Computed values

orthorhombic Li2SnO3 (Cmmm, No. 65), ε_[100] = +1.2%, uniaxial; rigid-ion Morse (force field); volume 10.5 Å³/atom
hexagonal LiNbO2 (P63/mmc, No. 194), ε_[11-20] = +1%, uniaxial; PET-MAD-S 1.6+D3(BJ) (machine-learned potential); volume 9.4 Å³/atom; vs lab value: unstrained LiNbO2 (P63/mmc): volume 9.66 Å³/atom (diffraction)
orthorhombic Rb2PbO3 (Cmc21, No. 36); PET-OMat-S (machine-learned potential); volume 21.4 Å³/atom; vs lab value: volume 20.34 Å³/atom (diffraction)
tetragonal Sn2CuIn (P4/mmm, No. 123); PBEsol; volume 22.2 Å³/atom
rhombohedral Cu3Te2 (R32, No. 155); revTPSS; volume 19.0 Å³/atom
stannite Cu2CdSiTe4 (I-42m); r2SCAN+D3(BJ); volume 27.4 Å³/atom
cubic PdAu7 (Fm-3m, No. 225); PET-OMAD-S (machine-learned potential); volume 16.6 Å³/atom
HfInSeS (R3m); r2SCAN+SOC; volume 25.0 Å³/atom